[DFT-PBEsol] trigonal Sn2AgPd2 (space group P3m1, no. 156): E_f = -0.40 eV per atom
[PBE+D3(BJ)] orthorhombic La4S3Se3 (space group Pmc21, no. 26): a-axis lattice constant = 4.151 Å, b-axis length = 11.00 Å, c lattice constant = 11.36 Å
[DFT-PBE] monoclinic Ni2BaAs2(0 0 1) (space group C2/m, no. 12), d_slab = 11.7 Å: density of states within about 0.2 eV of the Fermi energy = 0.656 states/eV per atom
[DFT-PBEsol] PtSe2, P-for-Se substitution in a sheet, sublattice concentration 1/24: a-axis lattice constant = 3.705 Å, distance between the outermost atomic planes = 2.640 Å, doped-site bond distance d_avg, averaged over the 3 nearest neighbours = 2.329 Å, relative change in area per atom = 0.203 %
[WC] orthorhombic Cd3SeTe2(1 0 0) (space group Imm2, no. 44), d_slab = 9.0 Å (remark: doubtful: it includes the strain energy of another functional's geometry): surface energy per unit area = 0.29 J m-2
[DFT-r2SCAN] tetragonal Al6WTi (space group P4/mmm, no. 123), Sc-for-Ti substitution, sublattice concentration 1/4: density of states within about 0.4 eV of the Fermi energy = 0.287 states/eV per atom
[SCAN] tetragonal Sn2Pb2Te3Se (space group I4/mmm, no. 139) (remark: doubtful: it includes the strain energy of another functional's geometry): E_f = -0.32 eV per atom
[DFT-PBE] tetragonal BiYNa (space group I4/mmm, no. 139) (remark: without LO-TO splitting): maximum zone-center phonon frequency (no LO-TO splitting) = 185 cm^-1
[DFT-HSE06] trigonal H2NiO2 (space group P-3m1, no. 164), N-for-O substitution, biaxial ε∥ = +0.75% on (0001), 16.7% N: calculated HOMO-LUMO gap = 0.000 eV, net spin magnetisation per cell = 5 Bohr magnetons, largest on-site spin moment = 1.591 Bohr magnetons
[PET-OMat-S (machine-learned potential)] orthorhombic Sn2SiC (space group Pmn21, no. 31): volume = 19.4 Å^3/atom
[DFT-PBEsol] triclinic Ge3Si2 (space group P1, no. 1), As-for-Ge substitution (site 2 of 6), sublattice concentration 1/18: calculated largest Eg near the Fermi energy = 0.380 eV, calculated HOMO-LUMO gap = 0.000 eV; vs measured: Si0.4Ge0.6 (alloy, amorphous): optical gap 1.41 eV (film, hydrogenated alloy)
[DFT-PBEsol] tetragonal Fe2RbAs2 (space group I4/mmm, no. 139): a-axis lattice constant = 3.689 Å, c lattice constant = 14.60 Å, mass density = 5.800 g/cm³, average nearest-neighbor distance ⟨dNN⟩ = 2.546 Å, minimum nearest-neighbour distance = 2.323 Å; vs measured: a = 3.871, c = 14.464 Å (tetragonal ThCr2Si2 type, 300 K, powder X-ray diffraction)
[BLYP] Na2S, (111) slab, ≈11-Å-thick layer: electron affinity (EA) = 0.83 eV
[DFT-PBEsol] vacancy-ordered double perovskite HfCs2Cl6(1 1 1), d_slab = 11.9 Å: average nearest-neighbor distance ⟨dNN⟩ = 2.699 Å, geometric slab thickness excluding atomic radii = 8.832 Å, minimum nearest-neighbour distance = 2.436 Å
[rSCAN] SiO2, (0001) slab, approximately 7 Å thick, with Se on the outermost O sites: electron affinity (EA) = 4.00 eV
[DFT-r2SCAN] monoclinic MgSnO2(0 1 0) (space group P21/m, no. 11), d_slab = 3.5 Å: ionization energy = 4.90 eV